Calculated properties

1. FeC4O4 (space group Ibam): rVV10 theoretical energy band gap 1.89 eV
2. Pd2CuGa (space group P4/mmm): r2SCAN+rVV10 theoretical energy band gap 0.00 eV
3. NiAs-type BaO (space group P6_3/mmc), biaxial ε_∥ = +2%, (10-10) plane: DFT-r2SCAN theoretical energy band gap 2.90 eV [measured: unstrained BaO (rocksalt, Fm-3m): band gap = 4.0 eV]
4. AsFCl2 (space group Cm): r2SCAN+D3(BJ) (remark: doubtful: it relaxed to a cell whose proportions differ from the given one's by over 8%) theoretical energy band gap 4.19 eV
5. Ta5Rh (space group P4/mmm), biaxial ε_∥ = -2%, (001) plane: DFT-r2SCAN theoretical energy band gap 0.00 eV
6. Rb3BrI2 (space group P-3m1): DFT-HSE06 theoretical energy band gap 4.76 eV
7. MgV2O6 (space group C2/m): DFT-HSE06 (remark: doubtful: a label or description may not fit the structure that was computed) theoretical energy band gap 4.10 eV
8. SrRuO4F (space group C2/m): HISS (remark: doubtful) theoretical energy band gap 2.18 eV
9. MgZn3Se2Te2 (space group P3m1), on the lattice of CdZn3Se2Te2: r2SCAN+D3(BJ)+SOC theoretical energy band gap 0.71 eV
10. lime (CaO), biaxial ε_∥ = -0.8%, (111) plane: DFT-HSE06 theoretical energy band gap 5.24 eV [measured: unstrained CaO (Fm-3m): band gap = 7.0 eV]
11. TiSnPtS6 (space group P3m1): HSE06+D3(BJ) theoretical energy band gap 0.76 eV
12. Fr2Ga2Bi2O (space group C2/m): rVV10 theoretical energy band gap 0.00 eV